Cu₂MgGeTe₃S (Cm) by HSE06+D3 -> theoretical least direct gap 1.32 eV, theoretical band gap with spin-orbit coupling 1.07 eV, density 5.36 g/cm³, energy above competing phases 110 meV/atom
USbSe4 (C2/m) by r2SCAN -> theoretical least direct gap 0.76 eV
SmMoO₄Cl (C2/m) by HSE06 (remark: 4f levels left out) -> theoretical least direct gap 4.28 eV, theoretical band gap with spin-orbit coupling 3.89 eV
YSb₃Se₆ (P2₁/m) by HSE06 -> theoretical least direct gap 1.12 eV, theoretical band gap with spin-orbit coupling 1.05 eV
ZrOTe (P4/nmm) by HSE06 -> theoretical least direct gap 1.52 eV
Mg₂Ga₂Se₃S₂ (P3̄m1) by HSE06 -> theoretical least direct gap 1.59 eV
ScSbO₄ (Pbcn) by HSE06 -> theoretical least direct gap 5.13 eV
Cu2SiTe2Se (Cmc21) by HSE06 -> theoretical least direct gap 1.20 eV
Ca₃La₂Ag₃RhF₁₈ (P1) by PBE0 -> theoretical least direct gap 4.98 eV, density 5.17 g/cm³, energy above competing phases 85 meV/atom
HgCdOSe (Pca2₁) by HSEsol -> theoretical least direct gap 0.26 eV, density 8.15 g/cm³, energy above competing phases 122 meV/atom
SrGa₂Te₂Se₂ (Fddd) by HSE06 -> theoretical least direct gap 2.04 eV, theoretical band gap with spin-orbit coupling 1.89 eV, density 5.00 g/cm³, energy above competing phases 15 meV/atom
Ag2HgGeTe2Se2 (C2) by HSE06 -> theoretical least direct gap 0.58 eV, theoretical band gap with spin-orbit coupling 0.43 eV
yttrium bismuth rhodium oxide Y₆Bi₁₇RhO₃₆ (P1) by HSE06 -> theoretical least direct gap 2.37 eV
Mg₂Zn₃SeS₄ (I4̄m2) by HSE06 -> theoretical least direct gap 3.58 eV, theoretical band gap with spin-orbit coupling 3.51 eV
lanthanum niobium oxide LaNbO₄ (P2₁/c) by HSE06 -> theoretical least direct gap 5.03 eV, theoretical band gap with spin-orbit coupling 4.92 eV; vs measured: LaNbO4 (C2/c): optical gap 4.35 eV (from a fit that allows for excitons, at an unstated temperature, by diffuse reflectance, on a powder); LaNbO4 (monoclinic fergusonite, C2/c): band gap 4.35 eV (powder, UV-vis diffuse reflectance)
Mg₂Ge₃O₈ (P4₃32) by HSE06 -> theoretical least direct gap 5.40 eV, theoretical band gap with spin-orbit coupling 5.36 eV
Ag₃SeF₂ (P2₁/c) by HSE06 -> theoretical least direct gap 1.41 eV, theoretical band gap with spin-orbit coupling 1.03 eV
scandium tin oxide Sc₂Sn₂O₇ (P2₁/m) by HSE06 -> theoretical least direct gap 3.22 eV
double perovskite La₂ZnPtO₆ by HSE06 -> theoretical least direct gap 3.40 eV, density 8.37 g/cm³, energy above competing phases -25 meV/atom
calcium tungsten oxide CaWO₄ (P2/c) by HSE06 -> theoretical least direct gap 5.13 eV
CdZn3Se4 (Pmn21) by HSE06 -> theoretical least direct gap 2.20 eV, theoretical band gap with spin-orbit coupling 2.07 eV; vs measured: CdZn3Se4 (alloy, F-43m): band gap 2.46 eV (film, 15 K, photoluminescence)
Mg₂Sn₂As₃P (C2) by HSE06 -> theoretical least direct gap 1.49 eV
wurtzite-stannite Cu₂HgSiS₄ by HSE06 -> theoretical least direct gap 1.68 eV, theoretical band gap with spin-orbit coupling 1.68 eV
Ba4SnS5 (R-3m) by r2SCAN+rVV10 -> theoretical least direct gap 1.99 eV